formula, symmetry, case, theory, remark, result, experiment
NiWO4, P2/c, -0.75% biaxial strain in the (001) plane, DFT-r2SCAN, -, longest distance from Ni to its first shell of neighbours 2.047 Å; strain normal to the (001) plane 0.565 %, -
trigonal Te, #152, -, DFT (LDA), doubtful, elastic constant C44 49.84 GPa; Poisson's ratio (Hill average) 0.243; longitudinal speed of sound in a polycrystal 3.351 km/s; transverse speed of sound in a polycrystal 1.953 km/s; elastic Debye temperature 204.4 K, "C44 = 31 GPa, Poisson's ratio = 0.33 (hexagonal), longitudinal speed of sound = 2610 m/s, or 2.61 km/s, transverse speed of sound = 1.41 km/s (polycrystal, 98% dense, ultrasonic pulse-echo), Debye temperature = 153 K (trigonal)"
GaN₂Y, #156, -, rSCAN, -, mean electron effective mass 0.15 m_e, -
Ge7Si, P3m1, -2.25% uniaxial strain along [11-20], PET-OMAD-S (machine-learned potential), -, lowest optical phonon at the zone centre (negative if imaginary) 48.78 cm⁻¹, -